Simulation summary

As measured, unstrained BaO (Fm-3m) has a highest zone-centre phonon of 146 cm⁻¹ (infrared TO mode). At the rigid-ion Morse (force field) level, rock-salt barium monoxide in Fm-3m (+0.5% biaxial strain in the (001) plane) (remark: without LO-TO splitting) shows a highest Γ-point phonon frequency of 276 cm-1.

At the r2SCAN level, K4SnPbSe2Te2 in Pm (remark: without LO-TO splitting) shows a highest Γ-point phonon frequency of 219 cm-1.

Measurements on Al2O3 (corundum, R-3c) at ambient pressure find a highest zone-centre phonon of 751 cm⁻¹ (ceramic, Raman backscattering). According to r2SCAN, θ-aluminium oxide in C2/m (at 1.5 GPa) (remark: without LO-TO splitting) has a highest Γ-point phonon frequency of 855 cm-1.

At the LDA level, SnSb2S2Te2 in R3m (remark: without LO-TO splitting) shows a highest Γ-point phonon frequency of 235 cm-1.

According to PBEsol, Ga3Al2BP6 in P3m1 (on the lattice of Ga3Al2BAs6) (remark: without LO-TO splitting) has a highest Γ-point phonon frequency of 659 cm-1.

At the r2SCAN level, copper indium ditelluride (CuInTe2) in I-42d (remark: without LO-TO splitting) shows a highest Γ-point phonon frequency of 170 cm-1.

At the r2SCAN level, RbIn2TlSe4 in P-6m2 (+1% biaxial strain in the (10-10) plane) (remark: without LO-TO splitting) shows a highest Γ-point phonon frequency of 206 cm-1.

At the r2SCAN level, CaLaPd2As2 in P-3m1 (+1.2% uniaxial strain along [11-20]) (remark: without LO-TO splitting) shows a highest Γ-point phonon frequency of 219 cm-1.

According to r2SCAN, BaCaGe2O6 in Fm-3m (on the lattice of BaSrGe2O6) (remark: without LO-TO splitting) has a highest Γ-point phonon frequency of 745 cm-1.

According to PET-OMat-S (machine-learned potential), Mg4Mn4Si3Ge in I4mm (+1.5% uniaxial strain along [110], other dimensions held) (remark: not the ground state; without LO-TO splitting) has a highest Γ-point phonon frequency of 351 cm-1.

At the r2SCAN level, Pb3Sn3SeS5 in Cm (+1.5% biaxial strain in the (100) plane, other dimensions held) (remark: without LO-TO splitting) shows a highest Γ-point phonon frequency of 235 cm-1.

According to r2SCAN, RuPb2 in I4/mcm (remark: without LO-TO splitting) has a highest Γ-point phonon frequency of 171 cm-1.

According to PBEsol, AgAuZnSiSe4 in I-4 (remark: without LO-TO splitting) has a highest Γ-point phonon frequency of 389 cm-1.

According to PBEsol, Co4AlIn2Ge in Pmmm (remark: without LO-TO splitting) has a highest Γ-point phonon frequency of 295 cm-1.

At the r2SCAN level, ordered PbSe0.6Te0.4 in Immm (remark: without LO-TO splitting) shows a highest Γ-point phonon frequency of 139 cm-1.

According to PET-OMAD-S (machine-learned potential), Ta2CrIr in P4/mmm (remark: without LO-TO splitting) has a highest Γ-point phonon frequency of 277 cm-1.